First-principles data

| Compound | Space group | System | Theory | Remark | Result | experiment |
|---|---|---|---|---|---|---|
| spinel nickel orthogermanate | - | (001) biaxial strain, ε = +1% | DFT-PBEsol | - | magnetic moment 0.57 μB/atom | - |
| ordered Ba0.5Ca0.5ZnGe | P-3m1, no. 164 | - | DFT-PBEsol | - | V/N 23.5 Å3/atom | - |
| CdPbGeO4 | Pmc21 | on the lattice of CdSnGeO4 | PBEsol+U | - | N(E) within ~0.4 eV of E_F 0.088 states/eV per atom | - |
| Ti2Mo | I4/mmm, no. 139 | - | r2SCAN+SOC | - | N(E) within ~0.2 eV of E_F 1.535 states/eV per atom; Fermi velocity averaged over the Fermi surface 2.731 10⁵ m/s | - |
| ordered Hf0.5Ti0.5Se2 | P2/m, no. 10 | (100) biaxial strain, ε = +1% | rVV10 | - | V/N 24.4 Å3/atom | - |
| Al3PAsSb | Cm | - | DFT (LDA) | doubtful: it includes the strain energy of another functional's geometry | formation energy from the elements -0.38 eV atom⁻¹ | - |
| FeIr7 | Fm-3m, no. 225 | pressurized to 20 GPa | DFT-r2SCAN | not the ground state | V/N 13.4 Å3/atom | - |
| LaYCN2O2 | P3m1, no. 156 | pressurized to 20 GPa | SevenNet-l3i5 (machine-learned potential) | - | lowest zone-center optical phonon frequency (negative if imaginary) 85.90 cm⁻¹ | - |
| CrB-type yttrium monosilicide | Cmcm, no. 63 | -3% [010] uniaxial strain | DFT-r2SCAN | - | maximum first-shell Y–neighbour separation r_max 3.094 angstrom; average strain perpendicular to the loading direction 0.445 % | - |
| Ba2SnPbO6 | Fm-3m | - | DFT-r2SCAN | - | maximum zone-centre phonon frequency ω_max of the modelled cell 718.5 cm⁻¹ | - |
| Hf2Sn | I4/mcm, no. 140 | - | r2SCAN+SOC | - | V/N 22.0 Å3/atom | - |
| NiIrCo2 | F222 | - | DFT-HSE06 | doubtful: the result may have an error that comes from the set-up or the analysis | maximum zone-centre phonon frequency ω_max of the modelled cell 267.4 cm⁻¹ | - |
| ScSbO4 | Cmmm, no. 65 | - | WC | - | formation energy from the elements -2.41 eV atom⁻¹ | - |
| CdIn2SiO6 | R3, no. 146 | (0001) biaxial strain, ε = +1.5% | PET-OMAD-S (machine-learned potential) | - | V/N 11.7 Å3/atom | - |
| lutetium orthophosphate (LuPO4) | P4/nbm, no. 125 | - | DFT-r2SCAN | - | V/N 10.4 Å3/atom | LuPO4 (I41/amd): volume 11.45 Å³/atom (diffraction) |
| Pd7Cd | Fm-3m, no. 225 | -1.2% [110] uniaxial strain | DFT-r2SCAN | - | mass per unit volume 11.63 g/cm3; mean NN distance 2.756 angstrom; d_min(Pd–first shell) 2.756 angstrom; maximum first-shell Pd–neighbour separation r_max 2.794 angstrom; average strain perpendicular to the loading direction 0.442 % | - |
| ZrZnAg2 | I-4m2 | - | DFT-r2SCAN | - | bulk resistivity × MFP, basal plane 17.21 10⁻¹⁶ Ω m²; (ρλ)_c 17.47 10⁻¹⁶ Ω m² | - |
| wurtzite magnesium selenide | - | (11-20) biaxial strain, ε = +1.2% | DFT-r2SCAN | - | unit-cell edge length a 4.242 angstrom; lattice constant c 6.887 angstrom; mass per unit volume 3.234 g/cm3; mean NN distance 2.577 angstrom; d_min(Se–first shell) 2.577 angstrom; maximum first-shell Se–neighbour separation r_max 2.592 angstrom | unstrained MgSe (hexagonal, P63mc): a = 4.145, c = 6.723 Å; unstrained MgSe (rock salt, Fm-3m): density 4.21 g/cm³ |
| rock-salt lead(II) selenide | Fm-3m, no. 225 | applied [001]–[110] shear of +5.4% | optB88-vdW | doubtful: the gap is so narrow that the bands may be crossed or inverted | computed electronic band gap 0.11 eV | unstrained PbSe (NaCl type, Fm-3m): band gap 0.26 eV (at L) |
| double perovskite strontium aluminum niobate | - | (110) biaxial strain, ε = +1% | DFT-PBEsol | - | mean high-frequency relative permittivity 4.640; isotropically averaged refractive index n(λ → ∞) 2.154 | - |
| TaIrNiAl | R3m, no. 160 | - | HISS | - | N(E) within ~0.4 eV of E_F 0.495 states/eV per atom | - |
| RbLiZnS2 | I-4m2, no. 119 | - | DFT-HSE06 | - | computed minimum direct band gap 3.731 eV | - |
| dilithium peroxide (LiO) | P-62m, no. 189 | pressurized to 6 GPa | M11 | - | computed electronic band gap 10.00 eV | LiO (P63/mmc) at ambient pressure: optical gap 3.0 eV (powder, 295 K, UV/Vis diffuse reflectance) |
| Zr2PtPdAl2 | P-6m2, no. 187 | - | DFT-r2SCAN | - | formation energy from the elements -0.89 eV atom⁻¹ | - |